DFT results

Ta2WN3 in #174 (lattice fixed to that of Ta2NbN3) was studied in PBEsol, where its mean distance to the nearest neighbour equals 2.075 Å and its mean distance from the W site to its 6 nearest neighbours equals 2.147 Å.

RbAg3Br4 in #221 was studied in PBEsol, where its bulk modulus equals 35 GPa.

Within PBEsol, VMoCSi in #156 is found to have a resistivity times mean free path, ρλ (mean over directions) of 11.62 10⁻¹⁶ Ω m², a resistivity times mean free path, ρλ (in the basal plane) of 10.83 10⁻¹⁶ Ω m², a resistivity times mean free path, ρλ (along c) of 13.60 10⁻¹⁶ Ω m², a Poisson's ratio (Hill average) of 0.297, a longitudinal speed of sound in a polycrystal of 7.712 km/s and a transverse speed of sound in a polycrystal of 4.145 km/s.

rock-salt CaS in #225 (at a pressure of 3 GPa) was studied in PBE+D3, where its volume equals 21.7 Å³ per atom. Measurements on CaS (Fm-3m) at ambient pressure find a volume of 23.03 Å³/atom (diffraction).

Al2PSb in P-4m2 (at 1 GPa) was studied in GW (G0W0@LDA), where its calculated smallest direct gap equals 1.027 eV.

Within PBE, Zr3Si in #221 (lattice fixed to that of Zr3Al) is found to have a density of states within about 0.2 eV of the Fermi level of 1.025 states/eV per atom and a mean Fermi velocity of 3.516 10⁵ m/s.

Within rev-vdW-DF2, alpha-Ta2C (at a pressure of 6 GPa) (remark: doubtful) is found to have a mean Fermi velocity of 4.268 10⁵ m/s.

Within PBEsol, L10 PtZn (at a pressure of 5 GPa) (remark: without LO-TO splitting) is found to have a highest zone-center phonon frequency of 219 cm⁻¹.

Within PBE, BeZnS2 in P-4m2 is found to have a bulk modulus of 66 GPa.

cubic diamond (C) (+1.6% strain applied along the [001] axis) was studied in PET-OMAD-S (machine-learned potential), where its volume equals 5.7 Å³ per atom. In the lab, unstrained C (Fd-3m) shows a volume of 5.67 Å³/atom (293 K, diffraction).

Within MS2, GaSb is found to have a volume of 28.5 Å³ per atom.

BGaP2 in #115 was studied in PBEsol, where its formation energy equals -0.20 eV per atom.

rock-salt TaC in Fm-3m (+3.6% uniaxial strain along [001]) was studied in PBEsol, where its resistivity times mean free path, ρλ (in the basal plane) equals 6.995 10⁻¹⁶ Ω m², its resistivity times mean free path, ρλ (along c) equals 7.273 10⁻¹⁶ Ω m², its energy relative to the unstrained cell equals 26.70 meV/atom and its uniaxial stress, positive in tension equals 21.76 GPa.

anti-NiAs-type NbN (under biaxial strain of +2% in the (0001) plane) was studied in PBEsol, where its volume equals 10.7 Å³ per atom. When unstrained NbN (P63/mmc) is measured, the volume is 10.55 Å³/atom (diffraction).

tetragonal rutile SnO2 was studied in PBE, where its volume equals 12.5 Å³ per atom. As measured, it has a volume of 11.91 Å³/atom (diffraction).

ZrPtGe in #216 (uniaxial strain ∥ [110]: -3%, transverse dimensions constant) was studied in PW91, where its calculated smallest direct gap equals 1.651 eV.

ZnSe in #194 was studied in LAK, where its energy relative to the wurtzite structure equals 422.1 meV/atom.

chalcopyrite AgGaSe2 was studied in PBEsol, where its calculated band gap equals 0.23 eV. As measured, it has a band gap of 1.83 eV.

Within r2SCAN, ordered Sn0.5Si0.5 in #216 (remark: doubtful: it includes the strain energy of another functional's geometry) is found to have an energy of mixing from Sn and Si in the Fd-3m structure of 162.0 meV/atom.

alpha-Sn in Fd-3m was studied in AM05, where its calculated band gap equals 0.00 eV. Experimentally, Sn (Fd-3m) has a band gap of 0.0 eV (α, 0 K).

Within mBJ, beta-cristobalite SiO2 in #122 (at a pressure of 2 GPa) is found to have a mean electron effective mass of 0.62 electron masses. Measurements on SiO2 (amorphous) find an electron mass of 0.5 m_e (film, tunnelling effective mass, thermally grown thin oxide, Fowler-Nordheim tunnelling).

Within WC, NiOs3Al4 in #229 (remark: doubtful: it includes the strain energy of another functional's geometry) is found to have an energy of mixing from OsAl and NiAl in the Pm-3m structure of -5.799 meV/atom.

WSiC2 in P3m1 was studied in PBE, where its resistivity times mean free path, ρλ (in the basal plane) equals 17.43 10⁻¹⁶ Ω m² and its resistivity times mean free path, ρλ (along c) equals 19.38 10⁻¹⁶ Ω m².

Within r2SCAN, VNbCB in #156 is found to have a resistivity from phonons at 300 K (in the basal plane) of 14.64 μΩ cm, a resistivity from phonons at 300 K (along c) of 12.03 μΩ cm, an electron-phonon coupling constant λ of 0.534 and an electrons' mean free path at 300 K of 6.383 nm.

Within PBEsol, wurtzite BeO in #186 (under biaxial strain of -1% in the (0001) plane) is found to have a lattice constant a of 2.668 Å, a lattice constant c of 4.392 Å, a density of 3.068 g/cm³, a mean distance to the nearest neighbour of 1.634 Å, a shortest distance from O to its first shell of neighbours of 1.634 Å and a longest distance from O to its first shell of neighbours of 1.652 Å. In the lab, unstrained BeO (P63mc) shows a density of 3.01 g/cm³ (theoretical density). In the lab, unstrained BeO (hexagonal, P63mc) shows a = 2.698, c = 4.38 Å.

ordered Sc0.5In0.5N in #156 was studied in PBE, where its calculated smallest direct gap equals 1.513 eV.

ZrIrSi3 in #107 was studied in PBEsol, where its density of states within about 0.2 eV of the Fermi level equals 0.404 states/eV per atom, its shear modulus (Hill average) equals 35.69 GPa, its Young's modulus (Hill average) equals 99.71 GPa, its elastic constant C11 equals 187.9 GPa, its elastic constant C12 equals 155.7 GPa and its elastic constant C13 equals 121.5 GPa.

Cu3Au-type PtCu3 (at a pressure of 6 GPa) was studied in PBE (remark: doubtful), where its density of states within about 0.2 eV of the Fermi level equals 0.466 states/eV per atom and its mean Fermi velocity equals 5.152 10⁵ m/s.

zinc-blende AlP (under biaxial strain of -1% in the (001) plane) was studied in PET-MAD-S 1.6 (machine-learned potential), where its volume equals 20.3 Å³ per atom.

ordered Si0.5Ge0.5 in #187 (under biaxial strain of +1.2% in the (0001) plane) was studied in PBEsol (remark: doubtful: the gap is so narrow that the bands may be inverted), where its hole mass (harmonic mean over directions) equals 0.159 m_e.

Within revPBE, AgCuPt in #216 (remark: without LO-TO splitting) is found to have a highest zone-center phonon frequency of 206 cm⁻¹.

C15 HfZn2 in #227 (+1.6% equibiaxial strain in (001), other strain components zero) was studied in PBEsol, where its resistivity from phonons at 300 K (in the basal plane) equals 71.27 μΩ cm, its resistivity from phonons at 300 K (along c) equals 79.08 μΩ cm, its electron-phonon coupling constant λ equals 0.806 and its electrons' mean free path at 300 K equals 1.764 nm.